elpasolite BiNaCs2Cl6 by HSE06+D3 => computed energy band gap 4.70 eV [experiment: optical gap = 3.1 eV (powder, diffuse reflectance)]
monoclinic LiBO2 by HSE06 hybrid DFT => computed energy band gap 7.10 eV [experiment: optical gap = 7.56 eV (vacuum-UV transmission cutoff)]
chalcopyrite CuAlSe2 (I-42d) by HSE06+D3 => computed energy band gap 2.48 eV [experiment: band gap = 2.67 eV (chalcopyrite, 298 K)]
lanthanum copper manganese sulfide La4Cu6MnS10 (No. 2) by HSE06 hybrid DFT => computed energy band gap 2.53 eV
lithium strontium aluminum nitride LiSrAl3N4 (No. 2), r2SCAN-optimized structure by G0W0 from r2SCAN => computed energy band gap 4.81 eV [experiment: band gap = 4.7 eV]
Ta2K3AsS11 (No. 9) by vdW-DF3-opt2 => computed energy band gap 1.74 eV [experiment: optical gap = 2.21 eV (powder, electronic absorption spectroscopy)]
alpha-Li2O by r2SCANh => computed energy band gap 6.61 eV [experiment: band gap = 8.0 eV]
orthorhombic SnSe (No. 62), lattice parameters and atomic positions from r2SCAN+rVV10 by QSGW => computed energy band gap 1.46 eV [experiment: band gap = 0.9 eV (orthorhombic)]